DFT results

We ran PET-MAD-S 1.6 (machine-learned potential) on cubic distrontium silicide and found that its lattice thermal conductivity at 300 K, averaged over x, y and z is 6.752 W/(m K) and its orientation-averaged phonon thermal conductivity at 300 K for isotopically pure material is 6.805 W/(m K).

When rorisite (CaClF) (P4/nmm, no. 129) (at p = 6 GPa) is calculated with PET-OMAD-S+D3(BJ) (machine-learned potential), the lattice thermal conductivity at 300 K, averaged over x, y and z is 8.052 W/(m K), the in-plane (⊥ c) lattice thermal conductivity at 300 K is 8.939 W/(m K), the κL,c(300 K) is 6.277 W/(m K) and the orientation-averaged phonon thermal conductivity at 300 K for isotopically pure material is 8.296 W/(m K).

When zinc aluminate spinel is calculated with PET-OMAD-S (machine-learned potential), the lattice thermal conductivity at 300 K, averaged over x, y and z is 24.83 W/(m K) and the orientation-averaged phonon thermal conductivity at 300 K for isotopically pure material is 25.53 W/(m K). When ZnAl2O4 (Fd-3m) is measured, the thermal conductivity is 27.3 W/(m K) (ceramic, 97.0% dense, xenon flash).

We ran PET-OMat-S (machine-learned potential) on PbSb2O6-type calcium metaantimonate and found that its lattice thermal conductivity at 300 K, averaged over x, y and z is 10.09 W/(m K), its in-plane (⊥ c) lattice thermal conductivity at 300 K is 12.96 W/(m K), its κL,c(300 K) is 4.356 W/(m K) and its orientation-averaged phonon thermal conductivity at 300 K for isotopically pure material is 10.19 W/(m K).

We ran PET-OMat-S (machine-learned potential) on zinc oxide (ZnO) (F-43m, no. 216) ((001) plane strained biaxially by +1.5%) and found that its lattice thermal conductivity at 300 K, averaged over x, y and z is 50.32 W/(m K), its in-plane (⊥ c) lattice thermal conductivity at 300 K is 49.73 W/(m K), its κL,c(300 K) is 51.48 W/(m K) and its orientation-averaged phonon thermal conductivity at 300 K for isotopically pure material is 54.87 W/(m K). As measured, unstrained ZnO (P63mc) has a thermal conductivity of 54 W/(m K) (300 K, handbook value) and a thermal conductivity of 54 W/(m K) (single crystal, along c, 300 K). As measured, unstrained ZnO (wurtzite, P63mc) has a thermal conductivity of 60 W/(m K) (in the basal plane).

When lithium oxide (Li2O) (Fm-3m, no. 225) is calculated with DFT-PBEsol, the lattice thermal conductivity at 300 K, averaged over x, y and z is 21.23 W/(m K) and the orientation-averaged phonon thermal conductivity at 300 K for isotopically pure material is 21.95 W/(m K).

When zinc-blende AlAs (F-43m) (-3% uniaxial strain along [111]) is calculated with PET-OMat-S (machine-learned potential), the lattice thermal conductivity at 300 K, averaged over x, y and z is 71.83 W/(m K), the in-plane (⊥ c) lattice thermal conductivity at 300 K is 72.59 W/(m K), the κL,c(300 K) is 70.29 W/(m K) and the orientation-averaged phonon thermal conductivity at 300 K for isotopically pure material is 71.83 W/(m K). Experiment gives unstrained AlAs (F-43m) a thermal conductivity of 0.8 W/(cm K) (300 K) and a thermal conductivity of 91 W/(m K) (300 K, handbook value). Experiment gives unstrained AlAs (zincblende, F-43m) a thermal conductivity of 0.91 W/(cm K), or 91 W/(m K) (300 K).

When zinc-blende cadmium sulfide is calculated with DFT-PBEsol, the lattice thermal conductivity at 300 K, averaged over x, y and z is 15.65 W/(m K) and the orientation-averaged phonon thermal conductivity at 300 K for isotopically pure material is 16.54 W/(m K). Experiment gives CdS (P63mc) a thermal conductivity of 20 W/(m K) (300 K, approximate).